Calculated properties

Calculations on Pt2TiSiS6 in No. 194 with r2SCAN+rVV10 (remark: the magnetic order is undecided) yield a magnetic moment of 0.04 μB/atom.
Calculations on Fe3VN4 in No. 215 with DFT (PBEsol) yield a formation energy of -0.43 eV/atom.
Calculations on V3Tc4Mn in No. 229 with r2SCAN+rVV10 yield a magnetic moment of 0.30 μB/atom.
Calculations on Ta3CoB4 in No. 63 with r2SCAN meta-GGA yield a magnetic moment of 0.00 μB/atom.
Calculations on YMo4N5 in C2/m with r2SCAN meta-GGA yield a density of 8.24 g/cm³, an energy above competing phases of 283 meV/atom, a cohesive energy of 5.63 eV/atom and a states at Fermi level of 0.35 per eV per atom.
In experiments on Cu2O (Pn-3m), the volume is 12.97 Å³/atom (diffraction). Calculations on dicopper oxide in No. 224 (spin polarisation off) with r2SCAN meta-GGA yield a volume of 12.8 Å³/atom.
With r2SCAN meta-GGA, we obtain for Mg2Ta7V2Be32C26 in No. 160 a formation energy of -0.34 eV/atom.
Calculations on InTaN in No. 36 with r2SCAN meta-GGA yield a volume of 16.1 Å³/atom.
With HSE06 hybrid DFT, we obtain for Mn3SiO8 in No. 12 a calculated least direct gap of 2.43 eV, a density of 5.07 g/cm³ and an energy above competing phases of 54 meV/atom.
With r2SCAN+rVV10, we obtain for Pb2F3 in No. 29 a formation energy of -2.30 eV/atom.
Calculations on Sr4RuO6 in No. 167 with HSE06 hybrid DFT yield a calculated least direct gap of 1.94 eV.
With r2SCAN+U, we obtain for In2MoO5 in Immm a density of 5.84 g/cm³, an energy above competing phases of 208 meV/atom and a states at Fermi level of 0.05 per eV per atom.
With r2SCAN meta-GGA, we obtain for Co2Ni3In in P4mm a formation energy of 0.00 eV/atom.
With r2SCAN meta-GGA, we obtain for MnInGaAlO6 in P31m a volume of 10.5 Å³/atom.
Calculations on TiIr2O6 in No. 58 with r2SCAN meta-GGA (remark: the magnetic order is undecided) yield a largest atomic moment of 0.26 μB, a magnetisation of 0.00 T, a size of the spin polarisation at Fermi level of 0.00 % and a lead of parallel spins over the best other order of -3 meV per magnetic atom.
With r2SCAN meta-GGA, we obtain for Ti3Nb2Sb in No. 164 (remark: the magnetic order is undecided) a largest atomic moment of 1.07 μB, a magnetisation of 0.00 T and a size of the spin polarisation at Fermi level of 0.00 %.
Calculations on Ta3Mo3C in No. 123 with r2SCAN meta-GGA yield a formation energy of -0.20 eV/atom.
Calculations on CuFeSc2O5 in No. 187 with r2SCAN+U yield a formation energy of -2.74 eV/atom.
With DFT (PBEsol), we obtain for MnFe4Ga in Cmmm a magnetic moment of 0.55 μB/atom.
With r2SCAN+rVV10, we obtain for YSnVS5 in No. 11 an energy above competing phases of 51 meV/atom and a states at Fermi level of 0.08 per eV per atom.
With r2SCAN+U, we obtain for Co4MnO5 in Imm2 a magnetic moment of 0.00 μB/atom.
Calculations on CuIr2O5 in No. 15 with r2SCAN meta-GGA yield a formation energy of -0.70 eV/atom.
With r2SCAN meta-GGA, we obtain for Fe11Co5 in Pm-3m a volume of 11.4 Å³/atom.
Calculations on MoSeF9 in P63 with r2SCAN+U+rVV10 (remark: the magnetic order is undecided) yield a magnetic moment of 0.09 μB/atom.